Calculated properties

DFT-PBEsol predicts that zinc-blende ZnSe [F-43m] (+2% biaxial strain in the (001) plane, other dimensions held) (remark: doubtful) has an ε∞ (isotropic average) of 7.580 and a n∞ (orientational average) of 2.753. When unstrained ZnSe (F-43m) is measured, the electronic permittivity is 5.9 and the refractive index is 2.44 (at 2300 nm).

DFT-PBE predicts that Ti [Im-3m, cubic] has a mean atomic volume of 17.2 Å^3/atom. In the lab, Ti (Im-3m) shows a volume of 17.68 Å³/atom (298 K, diffraction).

r²SCAN+rVV10 predicts that SnZnO3 [R3m, rhombohedral] ((0001) plane strained biaxially by +2.4%) has a ΔE vs. the undeformed cell of 9.379 meV/atom and an average in-plane stress (σxx + σyy)/2 (tensile > 0) of 5.476 GPa.

PET-OMat-S (machine-learned potential) gives BiSb [P63mc, hexagonal] a mean atomic volume of 41.4 Å^3/atom.

GW (G0W0@PBE) gives cubic SnBaO3 a computed smallest direct gap of 2.501 eV. In the lab, it shows a smallest direct gap of 3.5 eV (cubic perovskite, approximate).

PBE+U predicts that V6Na2O13 [C2/m, monoclinic] has a maximum site-projected spin moment of 1.160 μB.

DFT-r2SCAN predicts that MnFe2CoNi12 [R-3m] has a total magnetic moment per atom of 1.28 μB per atom.

DFT-PBEsol gives a nanosheet of ordered TiSnS3.5Se0.5 (ε = +3.2% along the shortest lattice translation, zero transverse strain) (remark: doubtful) a ΔE vs. the undeformed cell of 6.578 meV/atom.

MACE-MPA-0 (machine-learned potential) predicts that CuInO [Aem2, orthorhombic] has a minimum optical phonon frequency ω_min at the Γ point (imaginary modes negative) of -41.16 1/cm.

DFT-r2SCAN gives InGa2N3 [P63mc] (+2% uniaxial strain along [11-20]) a mean atomic volume of 12.9 Å^3/atom.

DFT-PBE gives AlRu2Mo [Fm-3m, cubic] a density of states within about 0.2 eV of the Fermi energy of 0.972 states/eV per atom, an average electron speed at the Fermi level of 2.395 10⁵ m/s, a G_Hill of 82.88 GPa, an aggregate Young's modulus Y (VRH) of 223.4 GPa, a stiffness matrix element C11 of 318.4 GPa and a stiffness matrix element C12 of 207.5 GPa.

MACE-MPA-0 (machine-learned potential) predicts that Sc2GaN3 [P-6m2] has a formation energy of -1.30 eV atom⁻¹.

r²SCAN+rVV10 gives a sheet of Sn2SiGeSe8 (+1.2% biaxial strain in its plane) a CBM depth below vacuum of 5.83 eV.

DFT-PBEsol predicts that low cristobalite (SiO2) (uniaxial ε_[001] = +2%, ε⊥ = 0) has a minimum optical phonon frequency ω_min at the Γ point (imaginary modes negative) of 11.85 1/cm.

DFT (LDA) predicts that a sheet of InGaTe2 has a mean 2D Young's modulus of 53.12 N/m.

DFT-r2SCAN predicts that SnMgAu2Y2 [P3m1, trigonal] (remark: doubtful: it includes the strain energy of another functional's geometry) has a formation energy of -0.76 eV atom⁻¹.

DFT-PBE gives InBPAs [P-4m2, tetragonal] a minimum optical phonon frequency ω_min at the Γ point (imaginary modes negative) of 29.01 1/cm.

GFN1-xTB (tight binding) predicts that BN [Fmm2, orthorhombic] (uniaxial ε_[001] = -3%, ε⊥ = 0) (remark: without LO-TO splitting) has a maximum zone-center phonon frequency (no LO-TO splitting) of 1362 1/cm. Measurements on unstrained BN (hexagonal, AA' stacking, P63/mmc) find a highest zone-centre phonon of 1366 cm⁻¹ (Raman spectroscopy).

MS2 predicts that NbZrHfN3 [Imm2, orthorhombic] (remark: doubtful: it includes the strain energy of another functional's geometry) has a formation energy of -1.59 eV atom⁻¹.

WC predicts that Mo2InCsO8 [P-3m1, trigonal] (remark: doubtful: it includes the strain energy of another functional's geometry) has a formation energy of -2.02 eV atom⁻¹.

DFT-r2SCAN predicts that ordered HgSe0.8Te0.2 [I-4m2, tetragonal] (uniaxial strain ε = -1% along [001]) has a ΔE vs. the undeformed cell of 0.200 meV/atom and a σ (uniaxial, tension positive) of -0.193 GPa.

PBE0@PBE predicts that Al2Te3 [Cc] has a computed band gap Eg of 2.66 eV. Measurements on Al2Te3 (phase not stated) find a band gap of 2.5 eV.

DFT-PBEsol gives TaCrN2 [Cm, monoclinic] (remark: not the ground state) a formation energy of -0.61 eV atom⁻¹.

vdW-DF-cx predicts that Mn2NiGaN [P4/mmm] (+3.6% shear strain between [001] and [100]) has a density of states within about 0.2 eV of the Fermi energy of 0.569 states/eV per atom, a spin polarisation of the electronic states near the Fermi level of -3.07 %, a maximum site-projected spin moment of 1.603 μB, a ΔE vs. the undeformed cell of 2.690 meV/atom and a τ_shear of 2.324 GPa.